Calculated properties

MnCr2TiO6 (R3) was studied in PET-OMat-S (machine-learned potential), where its elastic constant C44 equals 82.71 GPa, its Poisson's ratio (Hill average) equals 0.292, its longitudinal speed of sound in a polycrystal equals 7.815 km/s, its transverse speed of sound in a polycrystal equals 4.234 km/s and its elastic Debye temperature equals 637.8 K.
Within PET-MAD-S 1.6 (machine-learned potential), rhombohedral SnMgPAs (R3m, No. 160) is found to have an elastic constant C44 of 19.73 GPa, a Poisson's ratio (Hill average) of 0.320, a longitudinal speed of sound in a polycrystal of 4.527 km/s, a transverse speed of sound in a polycrystal of 2.328 km/s and an elastic Debye temperature of 260.4 K.
Ti (Fm-3m) was studied in RPBE, where its elastic constant C44 equals 58.67 GPa, its Poisson's ratio (Hill average) equals 0.336, its longitudinal speed of sound in a polycrystal equals 5.832 km/s, its transverse speed of sound in a polycrystal equals 2.898 km/s and its elastic Debye temperature equals 370.0 K. In the lab, Ti (P63/mmc) shows a Poisson's ratio of 0.32 (polycrystal, 295 K) and a transverse speed of sound of 3.125 km/s (polycrystal, 295 K). In the lab, Ti (phase not stated) shows a longitudinal speed of sound of 6.07 km/s (polycrystal, 293 K, isotropic, unbounded solid). In the lab, Ti (α, A3, P63/mmc) shows a Debye temperature of 415 K.
trigonal In₂PAs (P3m1, No. 156) was studied in GFN1-xTB (tight binding), where its elastic constant C44 equals 15.64 GPa, its Poisson's ratio (Hill average) equals 0.360, its Vickers hardness (empirical estimate) equals 2.787 GPa, its longitudinal speed of sound in a polycrystal equals 4.068 km/s, its transverse speed of sound in a polycrystal equals 1.901 km/s and its elastic Debye temperature equals 211.7 K.